Calculated properties

When NaVSi₂O₆ pyroxene is calculated with PBE0, the calculated band gap is 4.15 eV.
When rhombohedral CsYTe₃O₈ (R3̄) is calculated with optB86b-vdW, the calculated band gap is 3.34 eV.
When HgCl (I4/mmm) is calculated with HSE06, the calculated band gap is 4.03 eV. Measurements on it find a band gap of 3.5 eV.
When Tl2Hg3Te4 (C2/c) (on the r2SCAN+rVV10 structure) is calculated with evGW0, the calculated band gap is 1.49 eV. Measurements on it find an optical gap of 0.9 eV (at an unstated temperature).
We ran r²SCAN0 on monoclinic Bi₂Mo₂O₉ (P2₁/c) and found that its calculated band gap is 4.89 eV. In the lab, it shows an optical gap of 2.7 eV (direct transition assumed, diffuse reflectance Tauc plot).
When cubic perovskite cesium trichlorostannate (on the r2SCAN+rVV10 structure) is calculated with HISS, the calculated band gap is 1.34 eV. Experiment gives it a band gap of 2.83 eV (cubic perovskite, powder, 300 K, UV-visible diffuse reflectance).
We ran B3LYP on monoclinic GdCd₄O(BO₃)₃ (Cm) and found that its calculated band gap is 3.89 eV.
When cervantite (antimony(III,V) oxide) is calculated with rVV10, the calculated band gap is 1.86 eV. In the lab, SbO2 (Pna21) shows a band gap of 3.26 eV (powder, UV-vis absorption at room temperature).
When monoclinic Ba₃Ta₂Se₉ (P2₁/c) (on the r2SCAN+rVV10 structure) is calculated with r²SCAN0, the calculated band gap is 2.78 eV. Measurements on it find a band gap of 1.6 eV (monoclinic Ba3TM2Se9 type, powder, 298 K, UV-vis diffuse reflectance).
When chalcopyrite lithium gallium telluride (I4̄2d) is calculated with B3LYP, the calculated band gap is 2.61 eV. Experimentally, it has a band gap of 2.41 eV (chalcopyrite, single crystal, 298 K).
When CdI2-type manganese diiodide is calculated with r²SCAN, corrected for spin-orbit coupling, the calculated band gap is 2.44 eV. Measurements on MnI2 (P-3m1) find a band gap of 4.4 eV (film, 1 layer, scanning tunnelling microscopy and spectroscopy).
We ran r²SCANh on mixed-valence perovskite CsAuCl₃ and found that its calculated band gap is 1.40 eV.